DFT results

compound & symmetry & system & expt. & functional & remark & result \\
\hline
Cr1 Ni1 P1 Pt4 & P4/mmm & - & - & r²SCAN & - & density of electronic states g(E) within roughly 0.2 eV on either side of the Fermi level 0.801 states/eV per atom; DOS spin polarization near E$_F$ 73.13 %; largest on-site spin moment 3.149 Bohr magnetons \\
Al2 In2 P3 Sb1 & R3m & - & - & r²SCAN & doubtful: the gap is so narrow that the bands may be crossed or inverted & calculated direct gap E$_g$,dir 0.119 eV \\
V2Al & I4/mcm & - & - & PBEsol & - & density of electronic states g(E) within roughly 0.2 eV on either side of the Fermi level 0.932 states/eV per atom; DOS spin polarization near E$_F$ -1.86 %; Voigt–Reuss–Hill shear modulus 52.30 GPa; Hill-averaged Young's modulus 140.9 GPa; largest on-site spin moment 0.237 Bohr magnetons; structural energy difference relative to the I4/mmm form 270.8 meV per atom \\
Ag1 Cu2 Fe1 & I$\bar{4}$m2 & - & - & EAM (force field) & - & volume per atom 13.6 Å³ per atom \\
Ag3 Pt4 & R3 & - & - & EAM (force field) & - & lowest Γ-point phonon frequency excluding acoustic modes (imaginary reported as negative) 88.56 cm^-1 \\
C$_{48}$H$_{20}$Cl$_4$ & P$\bar{1}$ & pressure: 2 GPa & - & rVV10 & - & lowest Γ-point phonon frequency excluding acoustic modes (imaginary reported as negative) 44.71 cm^-1 \\
CaAgTeF & P4/nmm & -0.5% uniaxial strain along [001] & - & PBEsol & - & volume per atom 20.0 Å³ per atom \\
Co2PdFe4 & I4mm & +1.6% biaxial strain in the (110) plane, other dimensions held & - & HSE06 & - & calculated electronic band gap 0.00 eV \\
Co1 Ge1 Mn1 V1 & P4mm & - & - & MACE-MPA-0 (machine-learned potential) & - & formation enthalpy -0.22 eV/atom \\
Hg1 O6 Ta2 & P4$_2$/mnm & - & - & BEEF-vdW & - & reciprocal of the direction-averaged inverse hole effective mass 2.259 m_0; Voigt–Reuss–Hill shear modulus 60.23 GPa; Hill-averaged Young's modulus 161.7 GPa; elastic stiffness constant C$_{11}$ 220.3 GPa; elastic stiffness constant C$_{12}$ 138.4 GPa \\
Sc4SeTe5 & Imm2 & - & - & PBEsol & - & theoretical density 5.622 g/cm³; mean nearest-neighbour distance 2.830 Å; a-axis length 3.885 Å; b 5.431 Å; unit-cell parameter c 25.11 Å; average nearest-neighbor distance at the 6-coordinate Sc site 2.906 Å \\
delta-Al$_3$Ni$_2$ & - & [1$\bar{1}$00]–[11$\bar{2}$0] shear strain: +1.5% & - & r²SCAN & - & density of electronic states g(E) within roughly 0.2 eV on either side of the Fermi level 0.238 states/eV per atom; E$_{strain}$ 0.833 meV per atom; σ$_{shear}$ 1.349 GPa \\
BeSnPAs & I212121 & - & - & PBEsol & - & formation enthalpy -0.19 eV/atom \\
Co1 Se8 Zr4 & C2/m & - & - & r²SCAN & - & average nearest-neighbor distance at the 6-coordinate Zr site 2.705 Å \\
H4 Mg2 Pd1 & I4/mmm & - & - & PBEsol & - & calculated electronic band gap 0.00 eV \\
Pb1 S2 & P2$_1$/c & - & - & LDA & without LO-TO splitting & maximum zone-center phonon frequency (no LO-TO splitting) 486 cm^-1 \\
C$_{18}$H$_4$Cl$_4$N$_4$S$_4$ & P$\bar{1}$ & - & - & r2SCAN+D3(BJ) & - & calculated direct gap E$_g$,dir 1.419 eV \\
Cu2 Ge1 Sb2 Sr1 & P$\bar{3}$m1 & - & - & WC & - & density of electronic states g(E) within roughly 0.2 eV on either side of the Fermi level 0.130 states/eV per atom \\
As1 Co1 Rh2 & I4/mmm & constrained to the Rh$_2$CoSb lattice & - & HSE06 & - & calculated electronic band gap 0.00 eV \\
La2PtNi3 & R-3m & - & - & vdW-DF-cx & - & volume per atom 17.0 Å³ per atom \\
VS & I41md & - & VS (P63/mmc): volume 14.21 Å³/atom (diffraction) & PBEsol & - & volume per atom 12.9 Å³ per atom \\
Ca3 Ga3 O14 Sb1 Si2 & P321 & (0001) plane strained biaxially by +3%, remaining dimensions unchanged & - & SevenNet-l3i5 (machine-learned potential) & - & E$_{strain}$ 14.66 meV per atom; average in-plane stress (σ$_{xx}$ + σ$_{yy}$)/2 (tensile > 0) 5.783 GPa \\
Ta5WNb6 & Immm & - & - & r2SCAN+rVV10 & - & density of electronic states g(E) within roughly 0.4 eV on either side of the Fermi level 1.230 states/eV per atom \\
O3 Ru2 & C2/m & constrained to the V$_2$O$_3$ lattice & - & LDA & - & density of electronic states g(E) within roughly 0.2 eV on either side of the Fermi level 0.500 states/eV per atom \\
C1 Mo1 N5 Nb1 W4 & Pm & - & - & r2SCAN-L & - & density of electronic states g(E) within roughly 0.4 eV on either side of the Fermi level 0.447 states/eV per atom \\
Ag2 Pt5 Zr1 & I4/mmm & - & - & PBEsol & - & lowest Γ-point phonon frequency excluding acoustic modes (imaginary reported as negative) 82.78 cm^-1 \\
InCrFCl2 & P4/mmm & spins 120° spiral & - & HSE06 & - & total magnetic moment per atom 0.00 μB per atom \\
cubic K$_3$ScF$_6$ & - & - & - & DD-PBE0 & - & calculated electronic band gap 11.85 eV \\
Cu2HgPbSe2Te2 & C2 & -3% uniaxial strain along [001] & - & PBEsol & - & density of electronic states g(E) within roughly 0.2 eV on either side of the Fermi level 0.275 states/eV per atom; E$_{strain}$ 2.112 meV per atom; stress along the uniaxial loading direction (positive for tension) -0.775 GPa \\
NbW4Mo2 & Cm & -1.5% biaxial strain in the (001) plane & - & LAK & - & calculated electronic band gap 0.00 eV \\
Au1 Cu3 Pd1 & Cm & pressure: 4 GPa & - & PBEsol & - & calculated electronic band gap 0.00 eV \\
Ti8SnGeN4O2 & Imm2 & - & - & PBEsol & - & volume per atom 11.4 Å³ per atom \\